According to HSE06@PBE, ilmenite lithium metaniobate has a calculated smallest direct gap of 5.935 eV. Measurements on LiNbO3 (R3c) find a smallest direct gap of 3.8 eV (single crystal, optical absorption).

At the PBE0@PBE level, an isolated sheet of monoclinic ordered Sb2Se0.5S2.5 (Cm) (number of layers: 1) shows a calculated smallest direct gap of 1.943 eV.

At the DFT-LDA level, the (11-20) rhombohedral Al2NP surface (R3m) (7.0-Å-thick slab) shows a calculated smallest direct gap of 1.286 eV.

According to HSE06 hybrid DFT, wurtzite ZnO (P63mc) has a calculated smallest direct gap of 2.413 eV. Measurements on ZnO (P63mc) find a band gap of 3.3 eV (adamantine, 300 K).

At the DFT-LDA level, Ge2Sb4Se3Te5 (Cm) shows a calculated smallest direct gap of 0.464 eV.

According to GGA-PBEsol, rhombohedral ordered Cd0.2Zn0.8S (R3m) has a calculated smallest direct gap of 1.536 eV. In experiments on Cd0.2Zn0.8S (alloy, F-43m), the band gap is 3.25 eV (film, 190 nm, optical absorption).

At the HSE06 hybrid DFT level, CuTe2Cl (P21/c) shows a calculated smallest direct gap of 1.353 eV.

According to GGA-PBE, the (11-20) trigonal CdHgZnSe3 surface (P3m1) (4.3-Å-thick slab) has a calculated smallest direct gap of 1.686 eV.

At the HSE06@PBE level, the (010) monoclinic BaSnS2 surface (P2_1/c) (18.0-Å-thick slab) shows a calculated smallest direct gap of 2.447 eV. In experiments on bulk BaSnS2 (monoclinic, P21/c), the band gap is 2.4 eV.

According to MS2, B2NP (R3m) has a calculated smallest direct gap of 1.847 eV.

At the HSE06@PBE level, the (110) surface of MgO (Fm-3m) (6.0 Å film) shows a calculated smallest direct gap of 3.564 eV. Measurements on bulk MgO (Fm-3m) find a band gap of 7.8 eV.

According to PBE+D3(BJ), the (11-20) surface of Ga2NAs (R3m) (3.6 Å film) has a calculated smallest direct gap of 0.849 eV.

According to optB88-vdW, orthorhombic ordered W0.5Mo0.5Se2 (Pmmn) has a calculated smallest direct gap of 1.195 eV. Experimentally, W0.5Mo0.5Se2 (alloy, P63/mmc) has a smallest direct gap of 1.6 eV (80 K, reflectance).

According to GGA-PBEsol, tetragonal LaSi2NbO8 (I-4m2) has a calculated smallest direct gap of 2.462 eV.

At the DFT-LDA level, the (010) monoclinic ordered HgS0.5Se0.25Te0.25 surface (Cm) (8.6-Å-thick slab) shows a calculated smallest direct gap of 0.937 eV.

According to GGA-PBE, the (010) marcasite-type iron diselenide surface (17.4-Å-thick slab) (remark: doubtful: the gap is so narrow that the bands may be crossed or inverted) has a calculated smallest direct gap of 0.222 eV.

At the PBE0@PBE level, the (100) orthorhombic ordered Hf0.5Zr0.5O2 surface (Pmmn) (3.6-Å-thick slab) shows a calculated smallest direct gap of 6.306 eV.

According to GGA-PBEsol, the (11-20) trigonal RbLi2H3 surface (P-3m1) (10.0-Å-thick slab) (remark: doubtful: the cells may differ in a second way, such as a distortion that only some of them made, so their differences needn't come from the stated change) has a calculated smallest direct gap of 2.203 eV.

At the PBE+D3(BJ) level, an isolated sheet of monoclinic ordered WSe1.5Te0.5 (C2/m) (2-layer) shows a calculated smallest direct gap of 1.275 eV.

At the GGA-PBEsol level, the (11-20) trigonal ordered Sc0.5Al0.5N surface (P3m1) (10.0-Å-thick slab) shows a calculated smallest direct gap of 2.283 eV.

According to DFT-LDA, an isolated sheet of monoclinic In5GaSe6 (Cm) (2-layer) has a calculated smallest direct gap of 0.990 eV.

According to DFT-LDA, an isolated sheet of rhombohedral germanium(II) selenide (number of layers: 1) has a calculated smallest direct gap of 2.488 eV. Experiment gives GeSe (Pnma) a smallest direct gap of 1.52 eV (nanostructure, 4 layers, diffuse reflectance).

According to optB88-vdW, rhombohedral diantimony tritelluride (Sb2Te3) (R-3m) (remark: doubtful: the gap is so narrow that the bands may be crossed or inverted) has a calculated smallest direct gap of 0.065 eV.

At the GGA-PBE level, the (110) monoclinic LiPS3 surface (C2/m) (16.9-Å-thick slab) shows a calculated smallest direct gap of 2.027 eV.

At the r2SCAN meta-GGA level, the (11-20) surface of SnGe3 (R3m) (4.2 Å film, hydrogen-capped) shows a calculated smallest direct gap of 2.232 eV.

At the HSE06@PBE level, the (10-10) wurtzite magnesium telluride surface (15.8-Å-thick slab) shows a calculated smallest direct gap of 3.221 eV. When bulk MgTe (β, wurtzite, P63mc) is measured, the band gap is 3.49 eV (direct).

According to HSE06@PBE, an isolated sheet of rhombohedral MgGeSi2O6 (R3) (2-layer) has a calculated smallest direct gap of 3.402 eV.

According to GLLB-SC, the (010) surface of InGa2P3 (Imm2) (17.7 Å film) has a calculated smallest direct gap of 2.317 eV.

According to GGA-PBE, the (001) B1 silver monobromide surface (5.8-Å-thick slab) has a calculated smallest direct gap of 2.056 eV. In the lab, bulk AgBr (phase not stated) shows a smallest direct gap of 4.44 eV (4.2 K, exciton peak plus binding energy, optical absorption).

At the MS2 level, the (110) zinc-blende gallium monophosphide surface (F-43m) (11.5-Å-thick slab) shows a calculated smallest direct gap of 2.041 eV. Measurements on bulk GaP (F-43m) find a smallest direct gap of 2.78 eV (E0 end point of the alloy series).

At the PBEsol0 level, hexagonal ordered Si0.5Ge0.5 (P-6m2) shows a calculated smallest direct gap of 1.734 eV.

At the HSE06@PBE level, CdBrI (P3m1) shows a calculated smallest direct gap of 3.039 eV.